formula & symmetry & case & experiment & theory & result \\
\hline
GaAl3P2Sb2 & P-4m2 & - & - & SevenNet-l3i5 (machine-learned potential) & shear modulus (Hill average) 28.36 GPa; Young's modulus (Hill average) 73.35 GPa; elastic constant C11 101.5 GPa; elastic constant C12 31.43 GPa; elastic constant C13 45.49 GPa; elastic constant C33 83.96 GPa \\
CuCl & Fm-3m & - & CuCl (F-43m): Young's modulus 24.8 GPa; CuCl (zincblende, F-43m): shear modulus 8.78 GPa (Hill average from single-crystal stiffnesses, ultrasonic pulse), Poisson's ratio 0.396 (Hill average from single-crystal stiffnesses, ultrasonic pulse) & GGA-PBE & shear modulus (Hill average) 4.41 GPa; Young's modulus (Hill average) 12.92 GPa; energy relative to the wurtzite structure 170.4 meV/atom; Poisson's ratio (Hill average) 0.463 \\
Br1 Cs1 & #221 & on the lattice of CsCl & unstrained Br1 Cs1 (CsCl structure, Pm-3m): C12 8.4 GPa (single crystal, 298 K, adiabatic, ultrasonic); unstrained Br1 Cs1 (Pm-3m): Young's modulus 22 GPa, C11 30 GPa (300 K), C44 7.5 GPa (single crystal, 293 K, ultrasonic); unstrained Br1 Cs1 (cubic, Pm-3m): shear modulus 8.8 GPa (polycrystal, 293 K) & GGA-PBEsol & shear modulus (Hill average) 15.55 GPa; Young's modulus (Hill average) 39.67 GPa; elastic constant C11 45.89 GPa; elastic constant C12 21.17 GPa; elastic constant C44 18.14 GPa \\
ordered Nb0.5Ta0.5 & #221 & - & - & MACE-MPA-0 (machine-learned potential) & shear modulus (Hill average) 20.14 GPa; Young's modulus (Hill average) 58.17 GPa; elastic constant C11 230.2 GPa; elastic constant C12 145.7 GPa; elastic constant C44 11.65 GPa; Poisson's ratio (Hill average) 0.444 \\
In1 S1 & #12 & - & - & PET-OMat-S+D3(BJ) (machine-learned potential) & shear modulus (Hill average) 16.35 GPa; Young's modulus (Hill average) 42.79 GPa; Poisson's ratio (Hill average) 0.308 \\
Ge3S2Se & P-3m1 & - & - & PET-OMat-S (machine-learned potential) & shear modulus (Hill average) 34.10 GPa; Young's modulus (Hill average) 85.51 GPa; elastic constant C11 100.5 GPa; elastic constant C12 27.85 GPa; elastic constant C13 44.29 GPa; elastic constant C33 86.75 GPa \\
InSb-I & - & - & shear modulus 22.1 GPa (isotropic average of measured elastic constants), Young's modulus 61.9 GPa (zincblende, isotropic polycrystal average), C11 67.2 GPa (ZnS type, single crystal, adiabatic), C12 36.45 GPa (zincblende), C44 31.11 GPa (298 K), Poisson's ratio 0.298 (isotropic average of measured elastic constants) & GGA-PBE & shear modulus (Hill average) 19.57 GPa; Young's modulus (Hill average) 49.98 GPa; elastic constant C11 54.88 GPa; elastic constant C12 28.63 GPa; elastic constant C44 25.57 GPa; Poisson's ratio (Hill average) 0.277 \\
Au & #225 & - & shear modulus 28 GPa (fcc, polycrystal), Young's modulus 78 GPa (293 K), C11 191 GPa (cubic, 298 K), C12 157 GPa (single crystal, 298 K, adiabatic), C44 42 GPa (cubic, single crystal, 296.5 K), Poisson's ratio 0.412 (treated as isotropic solid) & MACE-MPA-0 (machine-learned potential) & shear modulus (Hill average) 19.48 GPa; Young's modulus (Hill average) 55.76 GPa; elastic constant C11 151.0 GPa; elastic constant C12 127.2 GPa; elastic constant C44 27.16 GPa; Poisson's ratio (Hill average) 0.431 \\